Computed values

Y2Mg2Si2Te(01-18) surface (space group R-3m) was studied in r²SCAN+rVV10, where its surface energy equals 0.9 J/m². Within r²SCAN+rVV10, RhTe2 (space group Pa-3) is found to have a density of 8.78 g/cm³, an energy above competing phases of 25 meV/atom, a cohesive energy of 4.06 eV/atom and a states at Fermi level of 0.65 per eV per atom. In the lab, it shows a density of 8.84 g/cm³ (pyrite, polycrystal). Within r²SCAN+rVV10, CsPrF4 (space group R-3m) is found to have an energy of formation of -3.9 eV per atom. Within DFT-r2SCAN, Pd4Cu5 (space group I4/mmm) is found to have a density of 10.44 g/cm³, a cohesive energy of 4.07 eV/atom and a states at Fermi level of 0.477 per eV per atom. Within DFT-r2SCAN, NbMoC (space group P3m1) is found to have a net moment of 0.0 μB per atom. Within DFT-r2SCAN, SrSiO3 (space group P63/mmc) is found to have a density of 4.71 g/cm³ and a cohesive energy of 6.03 eV/atom. Measurements on SrSiO3 (monoclinic, C2/c) find a density of 3.65 g/cm³. NaBiNiWO6 (space group P21) (ion: O, by: vacancy, directions: 1) was studied in a search for hops corrected in HSE06 (with a learned potential, which alone relaxed some or all structures) (remark: here with no correction for the supercell's size), where its migration barrier for O by vacancies along the easiest path, by HSE06 equals 0.78 eV. Within DFT-r2SCAN, WFeAl4 (space group P4/mmm) is found to have a largest atomic moment of 1.24 μB, a magnetisation of 0.00 T, a size of the spin polarisation at Fermi level of 0.00 % and a lead of parallel spins over the best other order of -112.2 meV per magnetic atom. Within DFT-r2SCAN, Zn2Mo3O8 (space group R-3m) is found to have a volume of 12 Å³ per atom. In experiments on Zn2Mo3O8 (P63mc), the volume is 11.03 Å³/atom (293 K, diffraction). The (10-12) surface of Ni8In3GaTaTe8 (space group P63/mmc) (no spin) was studied in r²SCAN+rVV10, where its surface energy equals 0.8 J/m². CaO2 (space group Pa-3) was studied in r²SCAN, harmonic, where its lowest optical phonon at Γ (negative if imaginary) by r2SCAN equals 121 cm⁻¹, its highest phonon at Γ without the LO shift by r2SCAN equals 894 cm⁻¹, its lowest phonon among the waves that double the cell (negative if imaginary) by r2SCAN equals -61 cm⁻¹, its most imaginary phonon (negative, or 0 if there is none) by r2SCAN equals -61 cm⁻¹ and its top of the phonon spectrum by r2SCAN equals 894 cm⁻¹. Within r²SCAN+rVV10, Cu2HgGeTeSe3 (space group Cm) is found to have a bulk modulus of 63 GPa. Within DFT (LDA), AuScHf2N2(10-10) surface (space group P63/mmc) is found to have a work function of 3.8 eV. MnFe5Si4 (space group R-3m) was studied in DFT-r2SCAN, where its energy of formation equals -0.2 eV per atom. Mn6Pd7Ge5 (space group Imm2) was studied in DFT-r2SCAN, where its volume equals 15 Å³ per atom. Li2GaAlTe4 (space group I-4) was studied in HSE06+D3, where its energy of formation equals -0.8 eV per atom. X2-Y2SiO5 was studied in DFT-r2SCAN, where its volume equals 13 Å³ per atom. When it is measured, the volume is 13.32 Å³/atom (diffraction). HoCu4Ag (space group F-43m) was studied in DFT-r2SCAN, where its energy of formation equals -0.3 eV per atom. CoNi2Cu4 (space group R-3m) was studied in DFT-r2SCAN, where its shear modulus equals 73 GPa and its Young's modulus equals 194 GPa. Co5ZnB2 (space group I4/mcm) was studied in DFT-r2SCAN, where its energy of formation equals 0.0 eV per atom. Within DFT-HSE06, Hf2(CN2)N2 (space group P-3m1) is found to have a net moment of 0.0 μB per atom. Within r²SCAN, initial state alone, Cd5In2Sn5O18 (space group P21/m) (element: In) is found to have a mean initial-state estimate of the In 3d5/2 binding energy of 441.03 eV and a range of the initial-state estimates of In 3d5/2 over the sites of 0.94 eV. Within DFT-r2SCAN, TbRu2P (space group Pnma) is found to have an energy of formation of -0.7 eV per atom. Within DFT-r2SCAN, VSi2 (space group I4/mmm) is found to have a density of 4.72 g/cm³, a cohesive energy of 5.06 eV/atom and a states at Fermi level of 0.378 per eV per atom. Measurements on VSi2 (hexagonal, P6222) find a density of 4.7 g/cm³. TlAuS2 (space group Pmmm) was studied in DFT-HSE06, where its energy of formation equals -0.2 eV per atom. Within DFT-PBEsol, ZrPd3 (space group Pm-3m) is found to have a volume of 16 Å³ per atom. Measurements on ZrPd3 (P63/mmc) find a volume of 15.74 Å³/atom (diffraction). Within DFT-HSE06, Cu2BeSiTe4 (space group Pc) is found to have a computed least direct gap of 1.62 eV and a computed band gap with spin-orbit coupling of 1.08 eV. V3W11Mo2SnAs (space group I4mm) was studied in DFT-r2SCAN, where its energy of formation equals 0.0 eV per atom. Ti2Co2SnTe (space group P-4m2) was studied in r²SCAN+rVV10, where its bulk modulus equals 153 GPa. PtSi (space group P212121) was studied in DFT-r2SCAN, where its bulk modulus equals 178 GPa. Within DFT-r2SCAN, LiCaCuSi(010) surface (space group Pmmn) is found to have a surface energy of 0.8 J/m². Within DFT-r2SCAN, ZnTaNbO6 (space group P21212) is found to have a net moment of 0.0 μB per atom.